r2SCAN gives Cr3W4 [P6/mmm] an elastic tensor component C11 of 461 GPa, an elastic tensor component C12 of 272 GPa, an elastic tensor component C13 of 182 GPa, an elastic tensor component C33 of 547 GPa and an elastic tensor component C44 of 96.6 GPa.

r2SCAN+U+rVV10 gives MnRbICl6 [Cm] a magnetization of 0.13 T.

r2SCAN+U predicts that AgCuCr2O4 [P-6m2] has an elastic tensor component C11 of 243 GPa, an elastic tensor component C12 of 81.2 GPa, an elastic tensor component C13 of 118 GPa, an elastic tensor component C33 of 452 GPa and an elastic tensor component C44 of 20.2 GPa.

r2SCAN+rVV10 gives Y2SrSe3 [P-3m1] an Y–Se nearest-neighbor distance of 2.85 Å and a Sr–Se nearest-neighbor distance of 3.05 Å.

r2SCAN predicts that AlNb4 [Fmmm] has a spectral extent of optical hyperbolicity of 0.00 eV and an average interband ε₂ between 800 and 2500 nm of 48.

r2SCAN+U shifted to the HSE06 gap predicts that TiMgNaCl6 [C2/c] has a theoretical offset of the absorption onset above the band gap of 0.18 eV, a direct-transition absorption onset at α = 10 × 10⁴ cm⁻¹ of 4.61 eV, a direct optical absorption coefficient α at λ = 589 nm of 0.00 per μm and an ideal solar conversion efficiency of a 0.5 micron thick PV cell without phonon-assisted absorption of 2.3 %.

r2SCAN+rVV10 predicts that Pu3NpK3S8 [R-3m] has a zz component of the K electric-field-gradient tensor in its principal axis system of -1.51 ×10²¹ V/m², an EFG asymmetry parameter η at the K site of 0.27, a magnitude of the K quadrupole coupling constant of 2.21 MHz and a highest pure quadrupole resonance frequency of potassium of 1.12 MHz.

r2SCAN+U gives VAgP2O7 [P2_1/c] an elastic tensor component C11 of 180 GPa, an elastic tensor component C12 of 71.0 GPa, an elastic tensor component C13 of 76.9 GPa, an elastic tensor component C22 of 111 GPa, an elastic tensor component C23 of 68.6 GPa and an elastic tensor component C33 of 165 GPa.

r2SCAN+U+rVV10 gives FeNa4Cl6F [F-43m] an average on-site plus induced spin moment μ_s per Fe of 5 μB.

r2SCAN+U gives IrSc2CoO8 [Cmmm] a percentage of solar radiation absorbed by an opaque slab of 66 %, a VLT (10 nm film) of 49 %, a spectral extent of optical hyperbolicity of 0.00 eV and an average interband ε₂ between 800 and 2500 nm of 8.2.

r2SCAN+rVV10 shifted to the HSE06 gap gives CsGaThS4 [P21/m] a direct-transition absorption onset at α = 1 × 10⁴ cm⁻¹ of 3.66 eV, a theoretical offset of the absorption onset above the band gap of 0.60 eV, a direct-transition absorption onset at α = 10 × 10⁴ cm⁻¹ of 3.86 eV, a direct optical absorption coefficient α at λ = 589 nm of 0.00 per μm and an ideal solar conversion efficiency of a 0.5 micron thick PV cell without phonon-assisted absorption of 0.9 %.

HSE06 gives PtSrGeO6 [P-31c] a max. abs. magnetic moment per Pt atom (within atomic spheres) of 0.58 μB and a max. abs. magnetic moment per O atom (within atomic spheres) of 0.19 μB.

HSE06 predicts that Rb2UO2Se2 [C2/m] has a theoretical bandgap of 2.29 eV.

r2SCAN gives ZnAuTi [P6_3/mmc] (remark: metallic, and in good metals electrons carry most of the heat) an electronic part of the thermal conductivity at room temperature derived from the electrical resistivity via the W–F law of 22 W/m·K, a ratio of bulk modulus to shear modulus of 2.68, a longitudinal elastic wave velocity (v_l) of 4.28 km s⁻¹, a shear wave velocity of 2.14 km s⁻¹, an average sound speed v_avg of 2.40 km s⁻¹, a T_D of 285 K and a lower limit of lattice thermal conductivity of 0.76 W/m·K.

r2SCAN+rVV10 gives TiURbTe5 [Pmma] a magnetic moment of 0.00 μ_B/atom.

r2SCAN predicts that YSc2S4 [Cmcm] has a shear modulus of 47.7 GPa, a Young's modulus of 121 GPa, a Poisson's ratio σ of 0.27, a theoretical density of 3.59 g/cm^3, an inverse volume compressibility of 88.3 GPa and a universal anisotropy factor A_U of 0.29.

r2SCAN predicts that B20 BeAu has a theoretical bandgap of 0.00 eV. When BeAu (P213) is measured, the band gap is 0 eV (a metal, no gap).

r2SCAN predicts that PdIr2Mg3GdLa2 [Amm2] has a zz component of the La electric-field-gradient tensor in its principal axis system of 3.20 ×10²¹ V/m², an EFG asymmetry parameter η at the La site of 0.44, a magnitude of the La quadrupole coupling constant of 15.9 MHz, a highest pure quadrupole resonance frequency of lanthanum of 3.34 MHz, a zz component of the Gd electric-field-gradient tensor in its principal axis system of -7.03 ×10²¹ V/m² and an EFG asymmetry parameter η at the Gd site of 0.96.

r2SCAN gives IrRh2Mn [I-4m2] a magnetic moment of 0.00 μ_B/atom.

r2SCAN shifted to the HSE06 gap+SOC gives BiSBr [Pnma] a n (E ∥ a, λ = 589 nm) of 3.34, a refractive index n along [010] at λ = 589 nm of 3.51 and a refractive index n_c at 589 nm of 3.32.

r2SCAN+rVV10 predicts that Fr3OI [P63/mmc] has an electron effective mass m* of 0.27 m₀.

r2SCAN predicts that Ag4CuPd5 [P4/mmm] has a 4d-projected local density of states at the Fermi level per eV per palladium atom of 0.46, a 3d-projected local density of states at the Fermi level per eV per copper atom of 0.26 and a 4d-projected local density of states at the Fermi level per eV per silver atom of 0.059.

r2SCAN gives CaScNi4 [F-43m] an ε″ (interband, 0.5 eV) of 58, an ε″ (interband, 0.75 eV) of 77, an ε″ (interband, 1 eV) of 52, an ε″ (interband, 1.25 eV) of 28, an ε″ (interband, 1.5 eV) of 30 and an ε″ (interband, 2 eV) of 20.

r2SCAN+rVV10 shifted to the HSE06 gap gives MgCdTe2 [Cm] a theoretical offset of the absorption onset above the band gap of 0.05 eV, a direct-transition absorption onset at α = 10 × 10⁴ cm⁻¹ of 3.21 eV, a direct optical absorption coefficient α at λ = 589 nm of 0.00 per μm and an ideal solar conversion efficiency of a 0.5 micron thick PV cell without phonon-assisted absorption of 13.4 %.